First-principles data

Co3PtCu2 (space group No. 164) by r2SCAN => calculated band gap 0.00 eV
Sr5Rh2Bi (space group I4/mcm) by r2SCAN => magnetic moment 0.00 μB/atom
In4Te3Se (space group P2/c), neutral In vacancy, In-rich by r2SCAN+rVV10 => ΔE_f 0.22 eV
NiAs-type AlAs, (10-10)-oriented surface by r2SCAN => E_surf 0.80 J m⁻²
Sc2ZrGe3 (space group Cmcm), (001) surface by r2SCAN => work function φ 3.49 eV
SnTeO4F2 (space group No. 60) by r2SCAN+rVV10 => average volume per atom 12.4 Å3/atom
ScZr7Al6 (space group No. 187), (21-30)-oriented surface by r2SCAN => E_surf 1.95 J m⁻²
MgZnAl4O8 (space group No. 51) by r2SCAN => shear elastic modulus 108 GPa, elastic modulus (E) 277 GPa
Ba16HgPt7O24 (space group No. 38) by HSE06 => average volume per atom 17.7 Å3/atom
Ca2GeSe4 (space group No. 62), (100)-oriented surface, against: water by band alignment (HSE06, as a correction to r2SCAN+rVV10) (remark: about 0.6 eV less on a face of like energy) => HSE06 driving force for water oxidation at pH 7 1.69 eV
L12 FePd3 (space group No. 221) by r2SCAN => maximum local magnetic moment 3.57 Bohr magnetons, magnetization 0.90 T, absolute spin polarisation at the Fermi level 48 %, energy by which FM order is favored over the best competing order 87 meV per magnetic atom [measured: ordered moment 3.1 μB (Cu3Au type, for Fe, atomically ordered, neutron diffraction), saturation moment per atom 1.09 μB (Cu3Au type, 0 K, ordered state)]
MoO3 (space group P-62m) by r2SCAN => average volume per atom 15.3 Å3/atom [measured: MoO3 (Pnma): volume 12.68 Å³/atom (293 K, diffraction)]
BaLaSiO3N (space group No. 62) by r2SCAN => K_0 99 GPa
CaCdTe2O8 (space group No. 13) by r2SCAN => calculated band gap 2.37 eV
Rb3TeF (space group No. 221), (110)-oriented surface by band alignment in G0W0 (on r2SCAN's bands) => ionisation potential of the most stable crystal face from one-shot GW 3.70 eV, E_vac − E_CBM (G_0W_0) -0.67 eV
Ca11LaCd10As9Se9 (space group No. 8), (001)-oriented surface by r2SCAN+rVV10 => E_surf 0.57 J m⁻²
MgAlSbTe (space group No. 156) by r2SCAN+rVV10 => ΔE_f -0.58 eV/atom
CuAlBr4 (space group No. 33) by r2SCAN+rVV10 => density ρ 4.06 g/cm3, ΔE vs. competing phases -10 meV per atom, cohesive energy E_c 3.26 eV/atom
LaAlSi (space group No. 109) by r2SCAN+rVV10 => magnetic moment 0.00 μB/atom
Fe9Co4Zn12 (space group I4/mmm) by r2SCAN => maximum local magnetic moment 3.14 Bohr magnetons, magnetization 1.21 T, absolute spin polarisation at the Fermi level 52 %, energy by which FM order is favored over the best competing order 46 meV per magnetic atom
B2 VRu, non-spin-polarized by r2SCAN => shear elastic modulus 86.2 GPa, elastic modulus (E) 234 GPa
CdSiAs2 (space group No. 29) by a search for surface states (r2SCAN) (remark: may differ on a face or cut of like energy) => calculated extent of unoccupied surface states into the band gap 0.18 eV, calculated intrusion of filled surface bands into the bulk gap 0.00 eV, calculated energy range of the band gap covered by surface states 0.18 eV
Ga2HfSe4 (space group No. 160) by r2SCAN => calculated band gap 0.74 eV
VSiO3 (space group C2/c), neutral Si vacancy, Si-rich by r2SCAN => ΔE_f 3.85 eV
Ba5Sc2Nb3Te5 (space group No. 139) by PBEsol => magnetic moment 0.00 μB/atom
Ti4V2Ga2Ge4C3 (space group No. 36) by r2SCAN => K_0 150 GPa
Ag6CrCl8 (space group No. 139) by r2SCAN => density ρ 4.84 g/cm3, ΔE vs. competing phases 53 meV per atom, cohesive energy E_c 2.86 eV/atom
ThB4O8 (space group No. 15) by HSE06 => calculated direct gap E_g^dir 7.04 eV, density ρ 5.97 g/cm3, ΔE vs. competing phases -5 meV per atom
Li11Ti24N36 (space group No. 10), (001)-oriented surface by r2SCAN => E_surf 0.42 J m⁻²
Re3B4 (space group No. 164), (10-12)-oriented surface by r2SCAN => work function φ 4.96 eV
HgBeF4 (space group No. 14) by HSE06 => calculated band gap 4.68 eV
InBF4 (space group No. 62), (101)-oriented surface by r2SCAN+rVV10 (remark: perhaps lowered by a distortion) => E_surf 0.16 J m⁻²